## lanthanum disilicide (P42/mmc, tetragonal)
r2SCAN meta-GGA results
shear modulus: 37 GPa
Young modulus: 97 GPa

## In2Ti2O7 (Fd-3m, cubic)
r²SCANh results
net magnetization: 0.00 Bohr magnetons per atom

## Y5PtAu4Ga30 (P4/m, tetragonal)
r2SCAN meta-GGA results
net magnetization: 0.00 Bohr magnetons per atom

## Na2Pt3Pb5 (Cmc21)
r2SCAN meta-GGA results
average volume per atom: 24.0 Å^3/atom

## RbNaSn2Sb2 (P3m1, trigonal), temperature: 600, bands: hse06, carriers: electrons, doping: 19
strained cells' levels (r²SCAN, without spin-orbit coupling) results
electron DP constant: 1.6 eV

## CaBi2Te4 (R-3m, rhombohedral)
r²SCAN+rVV10 results
bulk modulus B: 31 GPa

## Föppl-structure lithium peroxide
r2SCAN meta-GGA results
remark: without LO-TO splitting
highest phonon wavenumber at q = 0 (without LO–TO splitting): 824 cm-1
experiment: highest zone-centre phonon = 790 cm⁻¹ (powder, Raman)

## cobalt(II,III) oxide (Fd-3m, cubic)
r²SCAN+U results
calculated density: 6.05 g/cc
experiment: density = 6 g/cm³